compound & symmetry & case & theory & result & measured \\
\hline
rhombohedral AuCoO$_2$ & R$\bar{3}$m & without spin polarization & r2SCAN+U & shear modulus 76.3 GPa; Young's modulus 205 GPa & - \\
orthorhombic MnTlCl$_3$ & Pnma & - & r2SCAN+U+rVV10 & shear modulus 14 GPa; Young's modulus 39 GPa & - \\
monoclinic GaBa$_4$Te$_5$ & C2/m & - & DFT (r2SCAN) & formation energy -1.74 eV per atom & - \\
rhombohedral NaCl & R3m & - & DFT (r2SCAN) & volume 34.1 Å³ per atom & NaCl (Fm-3m): volume = 22.42 Å³/atom (295 K, diffraction) \\